Crystal & Symmetry & Case & Theory & Remark & Highest zone-center phonon frequency [cm⁻¹] & experiment \\
\hline
SiGe4C & P3m1, No. 156 & pressure: 1.5 GPa & PET-OMat-S (machine-learned potential) & without LO-TO splitting & 618 & - \\
copper cadmium gallium selenide (CuCd2GaSe4) & I-4, No. 82 & (110) plane strained biaxially by -3.6% & PBEsol & without LO-TO splitting & 253 & - \\
intermetallic W2Pt3 & I4/mmm, No. 139 & - & PET-OMat-S (machine-learned potential) & without LO-TO splitting & 180 & - \\
Al4BiAsSb2 & R3m & - & r²SCAN & without LO-TO splitting & 355 & - \\
yttrium niobium oxide (YNbO4) & P2/c, No. 13 & - & MACE-MPA-0+D3(BJ) (machine-learned potential) & without LO-TO splitting & 765 & YNbO4 (M fergusonite (monoclinic), C2/c): highest zone-centre phonon = 815 cm⁻¹ (powder, Raman-active modes only, Raman spectroscopy) \\
intermetallic HfZrZn & P6_3/mmc, No. 194 & - & PET-OMat-S (machine-learned potential) & without LO-TO splitting & 174 & - \\
intermetallic Pt3Rh & Pm-3m, No. 221 & - & HSE12 & without LO-TO splitting & 211 & - \\
Co2FeSn3 & Cmmm & - & SevenNet-0 (machine-learned potential) & not the ground state; without LO-TO splitting & 258 & - \\
1T-VTe2 & P-3m1 & +4.5% shear strain between [1-100] and [11-20] & rVV10 & without LO-TO splitting & 249 & - \\
Cd3BiBr2Cl & Pm, No. 6 & - & PET-OMAD-S (machine-learned potential) & without LO-TO splitting & 251 & - \\
PtNi & R-3m & +0.5% biaxial strain in the (11-20) plane & r²SCAN & without LO-TO splitting & 226 & - \\
CaMgAsCl & R-3m, No. 166 & - & HSE06+D3 & without LO-TO splitting & 304 & - \\
WMoSiGe3 & Cm, No. 8 & uniaxial strain ε = -0.5% along [100] & PBEsol & without LO-TO splitting & 352 & - \\
KAgMgSeS & P-1, No. 2 & - & PET-MAD-S 1.6 (machine-learned potential) & without LO-TO splitting & 366 & - \\
In3AlSb2As2 & C2, No. 5 & pressure: 2 GPa & PBEsol & without LO-TO splitting & 349 & - \\
intermetallic WNb5 & C2/m, No. 12 & - & PBEsol & without LO-TO splitting & 225 & - \\
hafnium aluminum carbide (HfAlC2) & P4/mmm, No. 123 & uniaxial strain ε = +2.4% along [001] & PBEsol & without LO-TO splitting & 602 & - \\
hcp Fe & P6_3/mmc, No. 194 & (11-20) plane strained biaxially by -1.5% & HSE06 & without LO-TO splitting & 371 & - \\
strontium zinc mercury arsenide (Sr4Zn3HgAs4) & P1, No. 1 & - & r²SCAN & without LO-TO splitting & 191 & - \\
barium lead nitride (BaPb2N2) & P-3m1, No. 164 & - & PET-OMAD-S (machine-learned potential) & without LO-TO splitting & 464 & - \\
intermetallic Nb2W3Mo4 & P-3m1, No. 164 & ε_biax = +1% in the (0001) plane, all other strains zero & r²SCAN & without LO-TO splitting & 244 & - \\
MgSn3S2Se2 & R3m, No. 160 & - & r²SCAN & without LO-TO splitting & 260 & - \\
Li6NO5I & F-43m, No. 216 & - & r²SCAN+D3(BJ)-ATM & without LO-TO splitting & 929 & - \\
barium lanthanum copper oxide (BaLaCuO4) & I4mm, No. 107 & - & MACE-MPA-0 (machine-learned potential) & without LO-TO splitting & 519 & - \\
intermetallic Ca2AuCu & Amm2, No. 38 & - & PBEsol & without LO-TO splitting & 200 & - \\
intermetallic TiPd & Pmma, No. 51 & at the lattice parameters of TiAg & PET-OMat-S (machine-learned potential) & without LO-TO splitting & 180 & - \\
In2Si2O7 & C2/m & +2% uniaxial strain along [001], other dimensions held & PET-MAD-S 1.6 (machine-learned potential) & without LO-TO splitting & 1103 & unstrained In2Si2O7 (C2/m): highest zone-centre phonon = 1175 cm⁻¹ (infrared spectroscopy) \\
barium copper arsenide (BaCuAs) & P-6m2, No. 187 & at the lattice parameters of BaPdAs & HSE06 & without LO-TO splitting & 172 & - \\
Hg2Zn3STe4 & R3m, No. 160 & - & PET-MAD-S 1.6 (machine-learned potential) & without LO-TO splitting & 300 & - \\
PtAs2O2 & R-3m, No. 166 & pressure: 3 GPa & r²SCAN+rVV10 & without LO-TO splitting & 603 & - \\
ReCoB2 & Amm2 & - & MACE-MPA-0 (machine-learned potential) & without LO-TO splitting & 585 & - \\
lithium cadmium gallium sulfide (LiCd2GaS4) & I-42m, No. 121 & - & SevenNet-0 (machine-learned potential) & without LO-TO splitting & 301 & - \\